At the the study of a defect (r²SCAN+rVV10, against HSE06's band edges) level, interstitial Ca in wurtzite InAs (P63mc) shows a defect's formation energy in mid-gap, under the growth that favours it of 0.82 eV and an interstitial's formation energy in mid-gap, from its element of -1.63 eV. At the r2SCAN level, orthorhombic GaSm3C (Pnma) shows a shear modulus of 44 GPa and a Young's modulus of 110 GPa. According to r2SCAN, hexagonal Ru3Ta (P-6m2) has an energy of formation of 0.04 eV per atom. According to r2SCAN, tetragonal Ti4YN5 (I4/m) has a bulk modulus of 248 GPa. At the r2SCAN level, the (10-10) surface plane of trigonal Bi2NiLi (P-3m1) (spin polarization neglected) shows a work function of 4.12 eV. According to DD-RSH-CAM, as a correction to r²SCAN, the (100) surface plane of orthorhombic CdSiN2 (Pna2_1) has an ionisation energy by DD-RSH-CAM of 6.23 eV and an electron affinity by DD-RSH-CAM of 2.98 eV. According to r2SCAN, triclinic MnCd16Si15N32 (P1) (remark: the magnetic order is undecided) has a net moment of 0.05 μB per atom. At the r2SCAN level, the (10-10) surface plane of trigonal SrGe4O9 (P321) (remark: a learned potential puts a cut that couldn't be used 0.25 J/m² lower) shows a semilocal electron affinity of 4.27 eV and a semilocal ionisation energy of 8.33 eV. At the r2SCAN level, tetragonal MoHfN (P4/nmm) shows an energy of formation of -1.28 eV per atom. At the a search for hops corrected in HSE06 (with a learned potential, which alone relaxed some or all structures) level, monoclinic Ti3Ca2O8 (C2/m) (remark: here with no correction for the supercell's size) shows a migration barrier for interstitial Cu along the easiest path, by HSE06 of 0.572 eV. According to r2SCAN, orthorhombic CoNiLiO4 (Imma) has a bulk modulus of 167 GPa. According to a search for surface states (r²SCAN+rVV10), HgBeTe2 (I-42d) (remark: may differ on a face or cut of like energy) has a theoretical reach of empty surface states into the gap of 0.00 eV, a theoretical reach of filled surface states into the gap of 0.00 eV and a theoretical part of the gap that surface states fill of 0.00 eV. At the r2SCAN level, tetragonal CaSe3 (P-42_1m) shows a bulk modulus of 41 GPa. At the PBEsol level, hexagonal Mn5Si3 (P6_3/mcm) shows a volume of 11.0 Å³ per atom. Measurements on Mn5Si3 (P63/mcm) find a volume of 12.38 Å³/atom (diffraction). At the r2SCAN level, the (10-10) surface plane of hexagonal NiHf6Sb2 (P-62m) (spin polarization neglected) shows a surface energy of 1.74 J/m². At the HSE06 level, monoclinic Mo3Pr2O12 (C2/c) (remark: 4f levels left out) shows a theoretical least direct gap of 5.17 eV.